- C40 tantalum digermanide, at 5 GPa: DFT-HSE06 atomic volume 16 Å^3/atom; vs measured: TaGe2 (P6222) at ambient pressure: volume = 15.79 Å³/atom (diffraction)
- zinc-blende gallium antimonide, +1% biaxial strain in the (001) plane: DFT-HSE06 computed VBM–CBM gap 0.6 eV; vs measured: unstrained GaSb (zincblende, F-43m): band gap = 0.81 eV (4 K)
- ZrMo2SiC4 (space group P3m1), -1% biaxial strain in the (10-10) plane: DFT-PBEsol lowest optical phonon frequency at Γ (imaginary shown as negative) 84.08 cm⁻¹
- A15 vanadium-gallium (space group No. 223), on the lattice of V3Al: DFT-r2SCAN density of electronic states g(E) within roughly 0.2 eV on either side of the Fermi level 1.227 states/eV per atom, electron spin polarization in an energy window around EF -34.74 %
- cubic La₂BaO₄ (space group No. 227): r2SCAN+D4 (remark: doubtful: it includes the strain energy of another functional's geometry) formation energy -3.5 eV atom⁻¹
- tetragonal In₃Co₂Ni (space group No. 123): PET-OMat-S (machine-learned potential) bulk modulus 116 GPa
- orthorhombic GaFe₅ (space group No. 65): DFT-r2SCAN formation energy -0.1 eV atom⁻¹
- Cs3Ga3Sb2AsH3 (space group R3): DFT-r2SCAN atomic volume 27 Å^3/atom
- Ti2RuSi2 (space group Immm), +0.8% biaxial strain in the (001) plane: DFT-HSE06 lowest optical phonon frequency at Γ (imaginary shown as negative) 146.8 cm⁻¹
- tetragonal TiZn (space group No. 129): DFT-r2SCAN computed VBM–CBM gap 0.0 eV
- rhombohedral FeMgF₆ (space group No. 148), +2.4% biaxial strain in the (0001) plane: DFT-r2SCAN (remark: without LO-TO splitting) ω_max(Γ) 619 cm⁻¹
- orthorhombic InMnNO (space group No. 26), on the lattice of MgInNO: DFT-PBEsol magnetic moment 1.2 μ_B/atom
- tetragonal ordered Mg₀.₅Zn₀.₅Te (space group No. 115), 4 + 4 superlattice: DFT-r2SCAN mean phonon thermal conductivity κph at a temperature of 300 K 9.837 W/m-K, 300 K lattice thermal conductivity (LTC) transverse to the c axis 10.76 W/m-K, κph ∥ c at room temperature 7.985 W/m-K, isotropic average of the lattice thermal conductivity tensor at room temperature in the absence of isotopic disorder 10.21 W/m-K
- orthorhombic AlVTa (space group No. 74): SevenNet-0 (machine-learned potential) (remark: doubtful: it relaxed to a cell whose proportions differ from the given one's by over 8%) atomic volume 16 Å^3/atom
- orthorhombic AgPd (space group No. 59): DFT-PBEsol density of electronic states g(E) within roughly 0.2 eV on either side of the Fermi level 0.582 states/eV per atom, mean Fermi speed 4.209 10⁵ m/s, unscreened plasma energy averaged over polarisation directions 5.244 eV, bulk resistivity × MFP, directional mean 10.52 10⁻¹⁶ Ω m²
- BaSr2CaSe2S2 (space group P2/m): DFT-r2SCAN (remark: doubtful) me* 0.42 m₀
- LiBaAlSb2 (space group I-4m2): MACE-MPA-0 (machine-learned potential) lowest optical phonon frequency at Γ (imaginary shown as negative) 58.29 cm⁻¹
- monoclinic Sn₂Mg₂GeO₈ (space group No. 5): DFT-PBEsol direction-averaged optical dielectric constant 3.725, mean long-wavelength refractive index 1.930
- LaTiPd2Zn (space group I-4m2): DFT-r2SCAN atomic volume 20 Å^3/atom
- Ni2B (space group I4/mcm), at 6 GPa: DFT-HSE06 computed VBM–CBM gap 0.0 eV; vs measured: Ni2B (I4/mcm) at ambient pressure: band gap = 0 eV (metallic, no gap)
- PtAg5 (space group P-6m2): DFT-PBEsol atomic volume 16 Å^3/atom
- rhombohedral IrLiO₂ (space group No. 166): DSH computed VBM–CBM gap 4.1 eV
- tetragonal PdNbTa (space group No. 129): DFT-PBEsol lowest optical phonon frequency at Γ (imaginary shown as negative) 78.49 cm⁻¹, basal-plane resistivity due to electron-phonon scattering at room temperature 15.81 micro-ohm cm, 300 K lattice-scattering resistivity along c 32.91 micro-ohm cm, EPC constant λ 0.440, electron mean free path λ (300 K) 5.860 nm
- trigonal Cd₂CaAs₂ (space group No. 164): DFT-HSE06 computed minimum direct energy gap 0.994 eV